According to DFT (LDA), rutile germanium dioxide (space group P4₂/mnm) has a bulk modulus of 260 GPa. In the lab, it shows a bulk modulus of 258 GPa (argutite, isothermal).
According to SevenNet-0 (machine-learned potential), RuCoAl₂ (space group P4/mmm) has a bulk modulus of 194 GPa.
At the MACE-MPA-0 (machine-learned potential) level, Zr₄Al₂CO (space group P312) shows a bulk modulus of 122 GPa.
According to MACE-MPA-0 (machine-learned potential), Sb₂FeAlO₆ (space group C2/m) has a bulk modulus of 103 GPa.
According to PET-OMat-S (machine-learned potential), VNbCN (space group P3m1) has a bulk modulus of 291 GPa.
According to PET-MAD-S 1.6 (machine-learned potential), MgZnO₂ (space group P3m1) has a bulk modulus of 132 GPa.
According to PET-OMat-S (machine-learned potential), CuNiAl (space group Pmmm) has a bulk modulus of 114 GPa.
At the DFT (r2SCAN) level, 3C-silver shows a bulk modulus of 103 GPa. When it is measured, the bulk modulus is 100.7 GPa (fcc).
According to MACE-MPA-0 (machine-learned potential), Mo₃Zr₂N₅ (space group R3̄m) has a bulk modulus of 235 GPa.
According to DFT (LDA), SiGe (space group P3m1) has a bulk modulus of 86 GPa.
According to MACE-MPA-0+D3(BJ) (machine-learned potential), InGaSb₂ (space group P3m1) has a bulk modulus of 48 GPa.
According to MACE-MPA-0 (machine-learned potential), WTiO₄ (space group P2₁/c) has a bulk modulus of 171 GPa.
According to DFT-PBEsol, LiMgAs (space group Pnma) has a bulk modulus of 47 GPa.
According to MACE-MPA-0 (machine-learned potential), TaSi₅C₅Sn (space group Cm) has a bulk modulus of 158 GPa.
At the DFT (r2SCAN) level, Mg5ZnSe6 (space group P4/mmm) shows a bulk modulus of 68 GPa.
At the rev-vdW-DF2 level, fluorite-type LaH2 (space group Fm-3m) shows a bulk modulus of 70 GPa. Experiment gives LaH2 (Fm-3m) a bulk modulus of 66.7 GPa (at room temperature, by high-pressure x-ray diffraction).
At the EAM (force field) level, Fe₃Co₅ (space group Pm) (remark: doubtful) shows a bulk modulus of 191 GPa.
At the PET-OMAD-S (machine-learned potential) level, GaAlBi₂ (space group P4̄m2) shows a bulk modulus of 41 GPa.
At the DFT-PBE level, wurtzite GaP (space group P63mc) shows a bulk modulus of 76 GPa. In the lab, GaP (F-43m) shows a bulk modulus of 88.8 GPa (single crystal, 300 K, from single-crystal elastic constants).
According to rigid-ion Morse (force field), Al2SnO5 (space group Pnma) has a bulk modulus of 143 GPa.
According to PET-OMat-S (machine-learned potential), Hf2WMoN4 (space group C2/m) has a bulk modulus of 291 GPa.
At the PET-OMat-S (machine-learned potential) level, Ga₂Al₂N₃Sb (space group P3m1) shows a bulk modulus of 98 GPa.
At the DFT (LDA) level, gold (space group Fm3̄m) shows a bulk modulus of 195 GPa. When it is measured, the bulk modulus is 166 GPa (298 K).
At the DFT-PBE level, rock-salt zirconium nitride (space group Fm3̄m) shows a bulk modulus of 252 GPa. In experiments on ZrN (Fm-3m), the bulk modulus is 248 GPa.
According to Stillinger-Weber (force field), Cd₂ZnSTe₂ (space group P3m1) has a bulk modulus of 52 GPa.
According to PET-OMat-S (machine-learned potential), V₃CN₂ (space group C2/m) has a bulk modulus of 294 GPa.
At the DFT-PBEsol level, SnSi₅ (space group I4̄m2) (fixed GeSi₅ cell) shows a bulk modulus of 113 GPa.
According to DFT (LDA), dhcp aluminum (P63/mmc before relaxation) has a bulk modulus of 84 GPa. As measured, Al (Fm-3m) has a bulk modulus of 75.5 GPa (293 K).
According to PET-MAD-S 1.6 (machine-learned potential), SrMg₂In (space group P4/mmm) (remark: doubtful: it relaxed to a cell whose proportions differ from the given one's by over 8%) has a bulk modulus of 30 GPa.
According to PET-OMat-S (machine-learned potential), NbSi₂C₃ (space group I4̄m2) has a bulk modulus of 191 GPa.
At the Stillinger-Weber (force field) level, Cd₅ZnS₅Se (space group P31m) shows a bulk modulus of 64 GPa.
According to revPBE, zinc oxide (space group F4̄3m) has a bulk modulus of 122 GPa. Measurements on ZnO (zincite, P63mc) find a bulk modulus of 139.4 GPa (polycrystal, 298 K, adiabatic, 99% dense, ultrasonic interferometry).